Q: What does PBEsol+DMFT give for TiZrVTe6 [Cm]?
A: The maximum dynamically screened moment of a d shell in the paramagnetic state is 1.813 μB, the maximum equal-time d-shell moment is 2.431 μB and the effective mass enhancement is 2.534.

Task: estimate the r2SCAN+D4 result for In2Si2O7 [P21/m] (+1.5% uniaxial strain along [100]) (remark: doubtful).
Answer: m<sub>h</sub>* (harmonic average over directions) 3.758 m_0

Q: What does vdW-DF3-opt1 give for Ta<sub>3</sub>Sb<sub>4</sub> [I4/mmm] (on the lattice of Zr3Sb4)?
A: The average DOS within approximately ±0.2 eV of the Fermi level is 0.631 states/eV per atom.

Task: estimate the WC result for BeMg<sub>3</sub>SeTe<sub>3</sub> [Amm2].
Answer: effective mass of electrons 0.23 m_0

Q: What does r2SCAN give for Ta<sub>2</sub>MnPd<sub>9</sub> [P4/mmm]?
A: The net spin moment is 0.42 Bohr magnetons per atom.

Q: What does r2SCAN give for ordered Rb<sub>1.5</sub>KLi<sub>0.5</sub>Sb [R-3m] (remark: doubtful)?
A: The m<sub>h</sub>* (harmonic average over directions) is 1.407 m_0.

Q: What does r2SCAN+SOC give for Sc<sub>3</sub>TiSn<sub>2</sub>N<sub>2</sub> [P3m1]?
A: The ΔH<sub>f</sub> is -1.35 eV/atom.

Q: What does HSE06 give for SrGaF<sub>5</sub> [Immm]?
A: The ΔH<sub>f</sub> is -3.35 eV/atom.

Task: estimate the MACE-MPA-0 (machine-learned potential) result for Ba<sub>2</sub>CoPtN [P4/mmm] (at 4 GPa).
Answer: mean atomic volume 21.8 Å³/atom

Q: What does PBEsol+DMFT give for SrRuO<sub>3</sub> [P6<sub>3</sub>mc]?
A: The maximum dynamically screened moment of a d shell in the paramagnetic state is 0.748 μB, the maximum equal-time d-shell moment is 1.665 μB and the effective mass enhancement is 1.843.

Measurements on SbPOCl8 (Pnma) at ambient pressure find a volume of 26.86 Å³/atom (diffraction).
Q: What does rVV10 give for SbPOCl<sub>8</sub> [Pnma] (at 1.5 GPa)?
A: The mean atomic volume is 23.9 Å³/atom.

In the lab, unstrained CaC2 (I4/mmm) shows a highest zone-centre phonon of 1864 cm⁻¹ (powder, Raman at room temperature).
Task: estimate the PBEsol result for CaC<sub>2</sub> [I4/mmm] (+3% biaxial strain in the (001) plane) (remark: without LO-TO splitting).
Answer: highest phonon wavenumber at q = 0 (without LO–TO splitting) 1865 cm⁻¹

Q: What does r2SCAN give for Ba2LaTaO6 [R-3] (+1.5% uniaxial strain along [1-100]) (remark: doubtful)?
A: The effective mass of electrons is 0.77 m_0.

Task: estimate the r2SCAN result for Cr<sub>4</sub>Mg<sub>2</sub>CAs [P-3m1] (remark: doubtful).
Answer: B<sub>0</sub> 79 GPa

Q: What does WC give for Ag<sub>2</sub>CuIn<sub>2</sub> [C2/m] (+1.5% biaxial strain in the (010) plane)?
A: The calculated band gap is 0.00 eV.

Task: estimate the MACE-MPA-0 (machine-learned potential) result for ordered Ba<sub>0.8</sub>Sr<sub>0.2</sub>O [I4/m].
Answer: B<sub>0</sub> 66 GPa

Task: estimate the rev-vdW-DF2 result for TiTe<sub>3</sub> [P2<sub>1</sub>/m] (+3% uniaxial strain along [100]).
Answer: mean atomic volume 27.4 Å³/atom

Task: estimate the AM05 result for Ba<sub>3</sub>MgFe<sub>2</sub>O<sub>9</sub> [P-3m1].
Answer: maximum site-projected spin moment 2.187 μB

Q: What does PBEsol give for MgPd<sub>2</sub>Ag [P4/mmm]?
A: The Debye temperature (elastic) is 304.0 K.

Q: What does r2SCAN+D3(BJ) give for C<sub>2</sub>H<sub>18</sub>CdN<sub>2</sub>O<sub>12</sub>S<sub>2</sub> [P-1] (-0.8% biaxial strain in the (001) plane) (remark: doubtful: the cell isn't fully relaxed)?
A: The m<sub>h</sub>* (harmonic average over directions) is 3.589 m_0, the strain energy is 0.294 meV atom⁻¹ and the mean in-plane stress (negative in compression) is -0.684 GPa.

Q: What does PBEsol give for Cs<sub>2</sub>GeClBr<sub>3</sub> [Immm] (-2% biaxial strain in the (001) plane)?
A: The mean atomic volume is 35.0 Å³/atom.

Q: What does PET-OMat-S (machine-learned potential) give for TaCoSi [F-43m]?
A: The ΔH<sub>f</sub> is -0.60 eV/atom.

Task: estimate the PBEsol result for Ba<sub>5</sub>N<sub>2</sub>SeS [Cm] (on the lattice of Sr5N2SeS).
Answer: m<sub>h</sub>* (harmonic average over directions) 1.334 m_0

Task: estimate the r2SCAN result for chalcopyrite CuAlSe<sub>2</sub> (+3% biaxial strain in the (100) plane, other dimensions held).
Answer: effective mass of electrons 0.14 m_0